Q: What does r2SCAN meta-GGA give for 2H-Ge(11-20) surface (6.1 Å film, hydrogen-capped)?
A: The calculated band gap is 2.27 eV.

Q: What does r2SCAN meta-GGA give for alpha-Ti3O5(001) surface (14.6 Å film)?
A: The calculated band gap is 0.00 eV.
Experimentally, bulk Ti3O5 (C2/m) has a band gap of 0.3 eV (single crystal, 295 K, onset of optical conductivity from polarized reflectivity).